DFT results

Formula & Symmetry & Case & Theory & Result & experiment \\
\hline
CoPd$_2$CuSn$_4$ & P3m1 & lattice fixed to that of CoAu$_2$CuSn$_4$ & MVS & electronic density of states near the Fermi level (within about 0.2 eV) 0.589 states/eV per atom & - \\
TaWMoS$_6$ & Cm & - & rev-vdW-DF2 & average volume per atom 18.2 A^3/atom & - \\
SnPb$_4$Se$_4$Te & R3m & - & HSE06 & computed VBM–CBM gap 0.62 eV & SnPb4Se4Te (alloy, Fm-3m): band gap = 0.14 eV (300 K, handbook value) \\
CoIn$_2$Ni$_2$ & I4mm & - & r²SCAN & net spin moment 0.39 μB per atom & - \\